Calculated properties

At the PET-OMat-S (machine-learned potential) level, V2IrNiSi2 (space group R3m) shows a formation energy per atom of -0.2 eV atom⁻¹. According to GGA-PBE, Nd2Co3Si5 (space group No. 72) has a formation energy per atom of -0.7 eV atom⁻¹. At the HSE level, KVOSe (space group Pmm2) shows a maximum local spin moment of 1.982 Bohr magnetons. At the GGA-PBE level, zinc-blende ZnTe (+1.5% biaxial strain in the (001) plane, other dimensions held) shows a mean nearest-neighbour (NN) spacing of 2.704 angstrom, a minimum first-shell distance around Te of 2.704 angstrom and a longest Te bond length in the first coordination shell of 2.704 angstrom. At the GGA-PBEsol level, ordered PdGe0.5Si0.5 (space group No. 26) shows an atomic volume of 15 Å^3/atom. According to PET-MAD-S 1.6 (machine-learned potential), Cs4BaBr6 (space group No. 167) (+1.2% uniaxial strain along [11-20]) has an atomic volume of 46 Å^3/atom. At the r²SCAN level, WN (space group P63/mmc) (-1.5% biaxial strain in the (0001) plane) shows an atomic volume of 10 Å^3/atom. Measurements on unstrained WN (P-6m2) find a volume of 10.23 Å³/atom (diffraction). According to optB88-vdW, InAlSe3 (space group No. 12) (remark: doubtful: it includes the strain energy of another functional's geometry) has a formation energy per atom of -0.7 eV atom⁻¹. According to PET-OMAD-S (machine-learned potential), TaP (space group No. 187) has a B_0 of 198 GPa. Measurements on TaP (I41md) find a bulk modulus of 225 GPa (synchrotron XRD in a diamond anvil cell). At the GGA-PBEsol level, B2 RhAl (space group No. 221) (at 5 GPa) shows an atomic volume of 13 Å^3/atom. At the SevenNet-l3i5 (machine-learned potential) level, ordered In0.5Ga0.5N (space group No. 8) (-1.5% uniaxial strain along [010]) shows an atomic volume of 14 Å^3/atom. According to r²SCAN, Rh2O3 (space group No. 167) (+1.6% biaxial strain in the (0001) plane, other dimensions held) has a lowest Γ-point phonon frequency excluding acoustic modes (imaginary reported as negative) of 193.9 1/cm. According to GGA-PBEsol, LaIn2Sn (space group P4/mmm) (+0.5% biaxial strain in the (110) plane) (remark: doubtful: the k-mesh, or the interpolation on it, may be too coarse) has an electronic DOS in a window of about ±0.2 eV centered on the Fermi energy of 0.640 states/eV per atom and a mean Fermi speed of 4.842 10⁵ m/s. According to GGA-PBE, Co3NiFe4 (space group No. 229) (-1.5% uniaxial strain along [001]) has a mass density of 8.281 g/cm^3, a mean nearest-neighbour (NN) spacing of 2.463 angstrom, a minimum first-shell distance around Co of 2.463 angstrom, a longest Co bond length in the first coordination shell of 2.463 angstrom and a mean transverse normal strain of 0.680 %. According to GGA-PBEsol, RuCo5 (space group No. 38) (-1.5% biaxial strain in the (100) plane) has a net magnetic moment μ of 1.1 μ_B/atom. According to GGA-PBEsol, V2TaCrC4 (space group No. 12) has a calculated E_g of 0.0 eV. At the GGA-PBEsol level, ordered Ge0.25Si0.75 (space group No. 160) shows a lattice constant a of 3.878 angstrom, a unit cell dimension c of 18.99 angstrom, a mass density of 3.159 g/cm^3 and a mean nearest-neighbour (NN) spacing of 2.361 angstrom. At the SCAN level, MgAu (space group No. 221) (on the lattice of LiAu) (remark: doubtful) shows a mean Fermi speed of 14.56 10⁵ m/s. At the DFT-LDA level, In2O2ClBr (space group No. 25) (remark: doubtful) shows a direction-averaged hole mass m_h (harmonic mean) of 0.902 m0. At the GGA-PBEsol level, Sr2ZrTiO6 (space group No. 87) shows a mass density of 5.356 g/cm^3, a mean nearest-neighbour (NN) spacing of 2.097 angstrom, a lattice constant a of 5.612 angstrom, a unit cell dimension c of 8.079 angstrom and a shortest Ti–X distance (X any atom) of 1.959 angstrom. At the GGA-PBE level, SnWO5 (space group No. 107) (at 6 GPa) shows a lattice constant a of 5.314 angstrom, a unit cell dimension c of 8.965 angstrom, a mass density of 5.019 g/cm^3, a mean nearest-neighbour (NN) spacing of 1.851 angstrom and a mean Sn-site bond distance (CN = 5) of 1.973 angstrom. According to GGA-PBE, YPb2 (space group No. 191) has a mean Fermi speed of 6.057 10⁵ m/s. According to GGA-PBEsol, Chevrel-phase Mo6SnS8 (+1.6% uniaxial strain along [0001]) has a lattice constant a of 9.006 angstrom, a unit cell dimension c of 11.51 angstrom, a mass density of 5.857 g/cm^3, a mean nearest-neighbour (NN) spacing of 2.424 angstrom, a minimum first-shell distance around Mo of 2.383 angstrom and a longest Mo bond length in the first coordination shell of 2.762 angstrom. Measurements on unstrained Mo6SnS8 (R-3) find a = 9.206, c = 11.364 Å (diffraction). At the revPBE level, AuLi2AsTe4 (space group P-42m) (-1.6% biaxial strain in the (110) plane) shows an electronic DOS in a window of about ±0.2 eV centered on the Fermi energy of 0.374 states/eV per atom.